Computed values

According to DFT-HSE06, Pb4SnSe3Te2 (I4mm) (-1% biaxial strain in the (001) plane) has a lattice parameter along the a axis of 4.408 Å, a c-axis length of 31.64 Å, a volumetric mass density of 7.777 g/cc, a mean nearest-neighbour distance of 2.998 Å, a shortest Pb nearest-neighbour distance of 2.951 Å and a longest Pb–X distance (X = first-shell neighbor) of 3.545 Å.
According to r2SCAN+rVV10+SOC, Ba2Ag4InPb3 (#115) has a volume per atom of 27.4 Å3/atom.
At the HISS level, Y2Mn3NiSi4 (P-4m2) (remark: doubtful) shows a volume per atom of 17.0 Å3/atom.
According to HSE06+D3(BJ), Mg4S2SeTe (#156) has a calculated band gap of 2.30 eV.
At the HSE06+D3(BJ) level, 1T-titanium disulfide shows a volume per atom of 17.7 Å3/atom. In the lab, it shows a volume of 18.96 Å³/atom (diffraction).
At the PBEsol+D3(BJ) level, Li2HgSiS3Se (#9) (remark: doubtful: it includes the strain energy of another functional's geometry) shows an E_form of -0.88 eV per atom.
According to HSE06+D3(BJ), Br (bromine) (#71) has a calculated band gap of 0.00 eV.
At the DFT (LDA) level, MoW7 (#123) shows a density of states within about 0.2 eV of the Fermi energy of 0.534 states/eV per atom.
At the DFT-PBEsol level, B1 thallium(I) chloride (-1% biaxial strain parallel to (110)) shows a strain energy of 0.745 meV per atom and a mean in-plane stress (negative in compression) of -0.335 GPa.
According to DFT-HSE06, Ir3Al3Si (#166) has a C33 of 358.4 GPa, a C44 of 78.65 GPa, a Poisson's ratio ν_H in the Hill approximation of 0.326, a v_L (polycrystal) of 5.456 km s⁻¹, an isotropic aggregate V_S of 2.774 km s⁻¹ and a Θ_D (elastic) of 379.2 K.
According to DFT-PBEsol, Li4Zn3 (R-3m) (started as C2/m) (remark: without LO-TO splitting) has a maximum zone-center phonon frequency (no LO-TO splitting) of 405 cm^-1.
According to DFT-PBEsol, Pt3AuPd2Cu6 (#107) ((100) biaxial strain, ε_∥ = +3%, ε_⊥ = 0) (remark: doubtful: the average over energy may be far from the value at the Fermi level itself, and can even change the other way) has a density of states within about 0.4 eV of the Fermi energy of 0.861 states/eV per atom.
At the PBEsol+U level, Sr2CrTaO6 (#127) (remark: not the ground state; doubtful: it includes the strain energy of another functional's geometry) shows an energy relative to the ordered I4/m structure of 36.29 meV per atom.
According to DFT-r2SCAN, Ti2CoPd2Si4 (#164) (uniaxial strain ∥ [11-20]: +0.8%) has a volume per atom of 15.4 Å3/atom.
At the SCAN+rVV10 level, YNiCu (#51) (+1% biaxial strain parallel to (100)) shows a calculated band gap of 0.00 eV.
According to DFT-r2SCAN, Ag2AlGaSe4 (I-4) (+0.8% biaxial strain in the (001) plane) has an electron effective mass of 0.13 m_0.